Computed values

[DFT-r2SCAN] LaSnO2Br (Cm, No. 8): volume = 21.3 Å^3/atom
[BLYP] LaAuCu2 (Cmcm, No. 63): volume = 20.7 Å^3/atom
[DFT-r2SCAN] Hf3TiN2 (Amm2, No. 38), (001) in-plane biaxial strain of -0.5%: volume = 14.4 Å^3/atom
[DFT-PBEsol] MoSiC2 (P-4m2, No. 115), under an applied pressure of 2.5 GPa: volume = 11.5 Å^3/atom
[DFT-r2SCAN] In4Al3N2As5 (R3m): volume = 22.1 Å^3/atom
[MS1] MgCdS2 (P3m1, No. 156): volume = 24.3 Å^3/atom
[PET-MAD-S 1.6+D3(BJ) (machine-learned potential)] CH2ClI (Pna2_1, No. 33): volume = 19.8 Å^3/atom; vs experiment: volume = 20.71 Å³/atom (180 K, diffraction)
[N12] TaRuFeAl (F-43m): volume = 13.5 Å^3/atom
[DFT-PBEsol] CuInSi2O6 (R3, No. 146): volume = 9.8 Å^3/atom
[DFT-PBEsol] Si5Ge6C (P3m1, No. 156): volume = 19.9 Å^3/atom
[HSE06+D3] MgGeO3 (P2_1/m, No. 11), under an applied pressure of 4 GPa: volume = 11.3 Å^3/atom; vs experiment: MgGeO3 (C2/c) at ambient pressure: volume = 10.88 Å³/atom (293 K, diffraction)
[GFN1-xTB (tight binding)] GaAl6NAs6 (Cm), +2.4% uniaxial strain along [100]: volume = 20.2 Å^3/atom
[PBE0] Ga3Al3P4N2 (P3m1), -3.6% biaxial strain in the (11-20) plane: volume = 16.1 Å^3/atom
[DFT-r2SCAN] Pd12InSn2 (I4/m): volume = 15.8 Å^3/atom
[DFT-PBEsol] PbAl2O4 (P21/m): volume = 11.5 Å^3/atom; vs experiment: PbAl2O4 (P1): volume = 14.14 Å³/atom (diffraction)
[DFT (LDA)] C6H4N2O4 (P2_1/c, No. 14): volume = 9.5 Å^3/atom; vs experiment: volume = 10.42 Å³/atom (diffraction)